Zr4PtSi [P4/mcc, no. 124], neutral native Pt interstitial, 24-atom supercell by r2SCAN -> D(E) averaged from about 0.4 eV below to about 0.4 eV above EF 0.849 states/eV per atom
ScBiS3 [P21/m, no. 11], (100) face, slab thickness = 6.1 Å by PET-OMat-S (machine-learned potential) -> surface energy per unit area 0.28 J m-2
Ag3SF2 [C2/m, no. 12] by r2SCAN -> D(E) averaged from about 0.4 eV below to about 0.4 eV above EF 0.251 states/eV per atom
Sc8Bi3SbS4 [Fmm2] by HSE06 -> enthalpy of formation -1.39 eV/atom
Ta2V3Cu [R-3m, no. 166] by SG4 -> calculated electronic band gap 0.00 eV
K2Mg2AsBi [P4mm] by HSE06 -> calculated maximum bandgap in the neighbourhood of the Fermi energy 1.195 eV, calculated occupied-unoccupied gap 1.195 eV
Hf2FePtSb2 [I-42d, no. 122], (110) face, slab thickness = 10.9 Å by LDA+U (remark: doubtful: it includes the strain energy of another functional's geometry) -> surface energy per unit area 1.94 J m-2
Nb2Cr3Si [P63/mmc, no. 194] by rSCAN -> D(E) averaged from about 0.4 eV below to about 0.4 eV above EF 0.540 states/eV per atom
Fe6GaGe [P4/mmm, no. 123] by LDA -> net spin moment 1.38 μB per atom
Y3MoO6 [R-3, no. 148] by OFR2 (remark: doubtful: it includes the strain energy of another functional's geometry) -> enthalpy of formation -3.03 eV/atom
Ta5Nb4Pd [P4/mmm, no. 123], (101) face, slab thickness = 12.8 Å by r2SCAN -> mean distance to the closest neighbouring atom 2.742 Å, slab thickness d between the centres of the outermost atoms 11.87 Å, closest atom–atom distance 2.603 Å
SrO2 [Cmcm, no. 63], (100) face, slab thickness = 10.3 Å by LDA -> calculated minimum direct band gap 2.845 eV
Pt3Ni4 [R3m, no. 160] by r2SCAN -> cell length a 2.675 Å, c lattice constant 44.32 Å, density 14.87 g/cm3, mean distance to the closest neighbouring atom 2.544 Å, closest atom–atom distance 2.460 Å
B2 ScPt [Pm-3m, no. 221], (110) face, slab thickness = 6.9 Å by HSE06 -> D(E) averaged from about 0.2 eV below to about 0.2 eV above EF 0.576 states/eV per atom
HfPtS2Se2 [P-3m1, no. 164], Sb substitutional on Se, 1/8 substitution by r2SCAN+rVV10 -> cell spin magnetic moment 1 μB, maximum local spin moment 0.281 μB
Ba2TiMnSe6 [P-3m1], (10-10) surface, 18.0 Å film by SevenNet-0 (machine-learned potential) (remark: not the ground state) -> surface energy per unit area 0.17 J m-2
Ta2Ni3Ge [P63/mmc, no. 194], (10-10) face, slab thickness = 8.4 Å by HSE06 -> calculated electronic band gap 0.00 eV
SnSSe [P2/m, no. 10], 2D form, 1-layer slab by LDA -> E_vac − E_CBM 5.30 eV
Na2H4AlO4Cl [P4/nmm, no. 129] by DD-r2SCANH -> calculated maximum bandgap in the neighbourhood of the Fermi energy 9.250 eV, calculated occupied-unoccupied gap 9.250 eV
AuSn2 [C2/c] by r2SCAN -> average volume per atom 23.8 Å3/atom [measured: AuSn2 (Pbca): volume 23.88 Å³/atom (diffraction)]
TiMo3Te8 [Pmm2, no. 25], neutral Ti-on-Mo antisite defect (site 2 of 3), vs. pure elements, 24 atoms/cell by rVV10 -> formation enthalpy -0.60 eV
Pt7Ni2 [P-31m, no. 162] by HSE06 -> net spin moment 0.56 μB per atom
SnGe4Si [P1, no. 1], neutral vacant Sn site (next to 4 Ge), vs. pure elements, 24 atoms/cell by r2SCAN -> formation enthalpy 2.51 eV
MnZnFe4O8 [F-43m, no. 216], Cd substitutional on Fe, 1/8 substitution by PBEsol+DMFT -> highest long-lived on-site d-electron moment in the paramagnetic (PM) phase 4.803 μB, largest instantaneous d-shell magnetic moment 4.822 μB